1. Nb2 O1 S3 [Pm]: r2SCAN+D3(BJ) calculated energy gap 0.00 eV
2. Br1 F2 K3 [Immm]: DSH calculated energy gap 8.58 eV
3. C2 N2 Nb1 Ti3 [Pmm2]: rVV10 calculated energy gap 0.00 eV
4. ordered GaP₀.₇₅Sb₀.₂₅ [P4̄3m]: WC calculated energy gap 0.33 eV
5. Ti4RhCu [Cmmm]: optB86b-vdW calculated energy gap 0.00 eV
6. TaIrSi (tantalum iridium silicide) [F4̄3m], biaxially strained by -1.5% in the (001) plane: evGW0@r2SCAN calculated energy gap 1.06 eV
7. As1 Br2 Cd3 Cl1 [Pm]: sX-LDA calculated energy gap 1.25 eV
8. hexagonal Ni₃Sn, biaxially strained by +0.8% in the (0001) plane: HSE calculated energy gap 0.00 eV [observed: unstrained Ni3Sn (P63/mmc): band gap = 0 eV (a metal, no gap)]
9. La₂Rh₂Ag intermetallic [P2/m], biaxially strained by +2.4% in the (001) plane: vdW-DF calculated energy gap 0.00 eV
10. MnFe₂Co₃ intermetallic [P4/mmm]: HSE calculated energy gap 0.00 eV
11. LaNbO4 [I41/a], -3% uniaxial strain along [001]: HISS+SOC calculated energy gap 6.47 eV [observed: unstrained LaNbO4 (monoclinic fergusonite, C2/c): band gap = 4.35 eV (powder, UV-vis diffuse reflectance)]
12. RuPd intermetallic [R3̄m]: HISS calculated energy gap 0.00 eV
13. Br1 Cs2 F5 K1 Mo1 [I4mm]: HSE calculated energy gap 3.77 eV
14. BeCd₂Te₃ (beryllium cadmium telluride) [P3m1], biaxially strained by +1.2% in the (0001) plane: mBEEF calculated energy gap 1.56 eV
15. ordered Cd₀.₂Mg₀.₈O [I4̄m2], +2.25% [001]/[100] shear strain: HSE calculated energy gap 3.34 eV
16. Pt5InSi [P4/mmm]: GGA-PBEsol calculated energy gap 0.00 eV
17. RbIBr2 [P63/mmc]: r²SCAN calculated energy gap 2.24 eV
18. CdGaSn₂ intermetallic [P4/mmm], fixed InGaSn₂ cell: HISS calculated energy gap 0.00 eV
19. ScIn2AlN4 [Cmmm]: HSE calculated energy gap 2.14 eV
20. La2O2Se [P-3m1]: HSE calculated energy gap 3.38 eV
21. NaInS₂ (sodium indium sulfide) [R3m]: DD-PBE0 calculated energy gap 2.95 eV [observed: NaInS2 (R-3m): band gap = 2.3 eV]
22. Fe₄CoNi intermetallic [P2/m]: HSE calculated energy gap 0.00 eV
23. Cs2ThCl4IBr [Cm]: DD-r2SCANH calculated energy gap 6.84 eV
24. N1 P1 S2 Y4 [P2/m]: LAK calculated energy gap 0.00 eV